DFT results

When SrNi2Ge2 in I4/mmm (at 3 GPa) is calculated with AM05, the volume per atom is 16.8 A^3/atom. When Sr2HfTiO6 in P4/mmm (uniaxial strain ∥ [110]: +1.5%) is calculated with PBE, the volume per atom is 13.3 A^3/atom. When M'-YTaO4 in P2/c (-2% uniaxial strain along [010]) is calculated with PET-OMat-S (machine-learned potential), the volume per atom is 12.5 A^3/atom. Experimentally, unstrained YTaO4 (P2/c) has a volume of 12.22 Å³/atom (diffraction). We ran optB88-vdW on B1 lead(II) sulfide and found that its volume per atom is 27.5 A^3/atom. In experiments on PbS (Fm-3m), the volume is 26.06 Å³/atom (250 K, diffraction). We ran PET-OMat-S (machine-learned potential) on BaSrCr2O6 in Fm-3m (remark: not the ground state) and found that its volume per atom is 12.2 A^3/atom. We ran PBEsol on Ag2PbGeTe4 in Ama2 ((001) in-plane biaxial strain of -0.8%) and found that its volume per atom is 29.5 A^3/atom. We ran PBE+D3(BJ) on InS (indium monosulfide) in C2/m and found that its volume per atom is 23.0 A^3/atom. When InS (Pnnm) is measured, the volume is 23.29 Å³/atom (diffraction). When ordered Zr0.25Ti0.75O2 in C222 (uniaxial strain ∥ [001]: +2%) is calculated with PBE, the volume per atom is 12.5 A^3/atom. When HfMoN2 in P-6m2 is calculated with PBEsol, the volume per atom is 10.6 A^3/atom. When WMo2GeSi5 in Cm (uniaxial strain ∥ [010]: -2.4%) is calculated with MACE-MPA-0 (machine-learned potential), the volume per atom is 13.6 A^3/atom. We ran GFN1-xTB (tight binding) on ordered Si0.5Ge0.5 in P63mc ((0001) in-plane biaxial strain of -3%) and found that its volume per atom is 22.1 A^3/atom. We ran rev-vdW-DF2 on Ge2SbGaS5 in P3m1 and found that its volume per atom is 20.7 A^3/atom. We ran LDA on GeSi2C2Sn in Imm2 and found that its volume per atom is 14.6 A^3/atom. We ran PBEsol on La2CdTiO6 in Fm-3m and found that its volume per atom is 13.1 A^3/atom. When Ce2SnO6 in P-3m1 is calculated with MACE-MPA-0+D3(BJ) (machine-learned potential), the volume per atom is 12.6 A^3/atom. We ran PET-OMat-S (machine-learned potential) on SnCu3O4 in P2/m (at 1.5 GPa) and found that its volume per atom is 12.6 A^3/atom. When FePI in Pmn21 (uniaxial strain ∥ [010]: +1%) is calculated with r2SCAN, the volume per atom is 18.3 A^3/atom. We ran PBE on ordered Mg0.75Zn0.25O in Imm2 (uniaxial strain ∥ [100]: -1%) and found that its volume per atom is 11.4 A^3/atom. We ran PBE on CoPt4Ni3Si8 in Pm and found that its volume per atom is 13.7 A^3/atom. We ran PBEsol on PbSn4Se5 in I4/mmm and found that its volume per atom is 26.7 A^3/atom. When BaAlGe in P-6m2 is calculated with PBEsol+D3(BJ), the volume per atom is 26.6 A^3/atom. When HfTi3Si2Ge2 in Pmmm is calculated with BLYP, the volume per atom is 17.5 A^3/atom. When HfZrW2P4 in Pmm2 ((010) in-plane biaxial strain of -2.25%) is calculated with CHGNet 0.3.0 (machine-learned potential), the volume per atom is 16.1 A^3/atom. When ordered Hf0.5Zr0.5S2 in I-4m2 (at 5 GPa) is calculated with PBEsol, the volume per atom is 20.8 A^3/atom.